With r2SCAN+rVV10, we obtain for MnIn [P4/mmm] a calculated band gap of 0.00 eV.

With PBEsol, we obtain for A-type Y2O3 [P-3m1] (+0.8% biaxial strain in the (0001) plane) (remark: without LO-TO splitting) a highest phonon wavenumber at q = 0 (without LO–TO splitting) of 493 1/cm. Experimentally, unstrained Y2O3 (Ia-3) has a highest zone-centre phonon of 592 cm⁻¹ (powder, Raman).

With optB88-vdW, we obtain for BaZnGe [Cmcm] a mean density of states in a window of roughly ±0.4 eV centred on EF of 0.379 states/eV per atom.

With r2SCAN, we obtain for Zr3Ta6B2C [C2/m] a mean density of states in a window of roughly ±0.4 eV centred on EF of 0.591 states/eV per atom, a highest zone-center phonon frequency of the computed cell of 728.5 1/cm and an enthalpy of mixing ΔH_mix from the Cmmm end members ZrTa2C and ZrTa2B of -9.017 meV atom⁻¹.

Calculations on barium calcium tungstate [C2/m] (uniaxial strain ∥ [001]: -2%) with PET-OMat-S (machine-learned potential) yield an E(ε) − E(0) of 2.981 meV atom⁻¹ and an axial stress under uniaxial loading (tensile positive) of -3.075 GPa.

Calculations on MgLa3O [Pm-3m] with r2SCAN (remark: without LO-TO splitting) yield a highest phonon wavenumber at q = 0 (without LO–TO splitting) of 318 1/cm.

Calculations on NaLiSrSiO4 [I-4] (-2% biaxial strain in the (001) plane) with CHGNet 0.3.0+D3(BJ) (machine-learned potential) yield a V/N of 11.8 Å^3/atom.

With MS-B86bl, we obtain for BaAgCuSi [R3m] a formation energy from the elements of -0.18 eV per atom.

Calculations on Ti3Mo3Ge2Si [P-62m] (uniaxial strain ∥ [0001]: +1%) with mBEEF yield a V/N of 15.2 Å^3/atom.

With HSE06, we obtain for SnS2 [Fd-3m] a calculated band gap of 2.08 eV. Measurements on SnS2 (hexagonal, P-3m1) find a band gap of 2.3 eV.

Calculations on Nb2VAu2 [I4/mmm] with r2SCAN yield a mean density of states in a window of roughly ±0.2 eV centred on EF of 0.733 states/eV per atom, an unscreened plasma energy averaged over polarisation directions of 4.080 eV, an in-plane Drude plasma frequency of 4.369 eV, a free-carrier plasma energy in the c direction of 3.428 eV, an orientationally averaged ρλ figure of merit of 11.52 10⁻¹⁶ Ω m² and a basal-plane ρλ of 10.10 10⁻¹⁶ Ω m².

With HSE12s, we obtain for L21 YCu2In a mean density of states in a window of roughly ±0.2 eV centred on EF of 0.275 states/eV per atom and a mean carrier speed at the Fermi energy of 8.017 10⁵ m/s.

With r2SCAN, we obtain for Zn3Ga2Se6 [R3] (uniaxial strain ∥ [0001]: +1%) a V/N of 24.1 Å^3/atom.

Calculations on Sc2O2Se [P-3m1] (-3% uniaxial strain along [0001]) with MS-PBEl yield a calculated band gap of 1.86 eV.

With PBEsol, we obtain for thallium cobalt trichloride [P6_3/mmc] a magnetic moment of 0.60 μB per atom.

With PBEsol+DMFT, we obtain for ZrMoV4 [F-43m] a calculated band gap of 0.00 eV.